Calculated properties

With vdW-DF-cx, we obtain for thorium(IV) nitride in R-3m, #166 a V/N of 16.6 Å^3/atom. As measured, it has a volume of 16.96 Å³/atom (diffraction).

Calculations on SnGa₂GeS₆ in Fdd2, #43 with PBE+D3 (remark: D3 may have made this false; it relaxed far from the starting structure) yield a V/N of 23.6 Å^3/atom. In experiments on it, the volume is 23.79 Å³/atom (298 K, diffraction).

With r2SCAN+D4, we obtain for scheelite-type lead(II) molybdate a V/N of 15.0 Å^3/atom. Measurements on PbMoO4 (I41/a) find a volume of 14.90 Å³/atom (diffraction).

Calculations on beta-beryllium iodide with r2SCAN0 yield a V/N of 35.4 Å^3/atom. In experiments on it, the volume is 33.01 Å³/atom (diffraction).